{"compound": "strontium zinc oxysulfide", "space_group": "P63mc, no. 186", "method": "r2SCAN+rVV10", "calculated band gap [eV]": 3.1}
{"compound": "HgAs2O6", "space_group": "P-31m, no. 162", "method": "PBE", "bulk modulus [GPa]": 122}
{"compound": "lithium metaarsenate", "space_group": "R-3, no. 148", "method": "r2SCAN", "density [g/cm³]": 2.60, "energy above competing phases [meV/atom]": 60, "cohesive energy [eV/atom]": 4.25, "measured": "LiAsO3 (C2/c): density 3.66 g/cm³ (single crystal, pycnometry)"}
{"compound": "Ac4Cu3RhO12", "space_group": "C2/m, no. 12", "method": "r2SCAN", "energy of formation [eV per atom]": -2.3}
{"compound": "Ra2FeMoO6", "space_group": "P-6m2", "method": "r2SCAN", "volume [Å³ per atom]": 15}
{"compound": "Co3Ni7Si2", "space_group": "P-3m1, no. 164", "method": "r2SCAN", "shear modulus [GPa]": 97, "Young's modulus [GPa]": 254}
{"compound": "FePd2Cu2Be5", "space_group": "P4/mmm", "method": "r2SCAN", "density [g/cm³]": 7.12, "energy above competing phases [meV/atom]": 68, "cohesive energy [eV/atom]": 4.22, "states at Fermi level [per eV per atom]": 0.32}
{"compound": "Na5InO4", "space_group": "Pmmn", "method": "PBE", "shear modulus [GPa]": 22.6, "Young's modulus [GPa]": 59}
{"compound": "KYBe4N4", "space_group": "I4/mcm, no. 140", "method": "r2SCAN+rVV10", "net moment [μB per atom]": 0.0}
{"compound": "Ni9H", "space_group": "I4/mmm, no. 139", "system": "transition: Curie", "method": "PBE force theorem, Monte Carlo", "Curie temperature by the force theorem [K]": 312}
{"compound": "copper(I) bromide", "space_group": "Cmcm, no. 63", "method": "r2SCAN+D4", "volume [Å³ per atom]": 21, "measured": "CuBr (F-43m): volume 23.09 Å³/atom (diffraction)"}
{"compound": "antifluorite potassium oxide", "method": "r2SCAN+rVV10", "density [g/cm³]": 2.48, "cohesive energy [eV/atom]": 2.78, "measured": "density 2.32 g/cm³ (CaF2 type), cohesive energy 2.72 eV per atom (heats of formation)"}
{"compound": "ScTiFe4", "space_group": "F-43m, no. 216", "method": "r2SCAN", "density [g/cm³]": 6.27, "energy above competing phases [meV/atom]": -10, "cohesive energy [eV/atom]": 4.78, "states at Fermi level [per eV per atom]": 0.41}
{"compound": "Fe2Co3RuSi2", "space_group": "P-4m2, no. 115", "method": "r2SCAN+rVV10", "density [g/cm³]": 8.13, "energy above competing phases [meV/atom]": 23, "cohesive energy [eV/atom]": 5.56, "states at Fermi level [per eV per atom]": 0.20}
{"compound": "Sr5Sn2P6", "space_group": "Pbam, no. 55", "method": "DD-r2SCANH with spin-orbit coupling", "calculated band gap [eV]": 1.2}
{"compound": "KNi3Be2Sb2", "space_group": "R-3m, no. 166", "method": "r2SCAN+rVV10", "volume [Å³ per atom]": 17}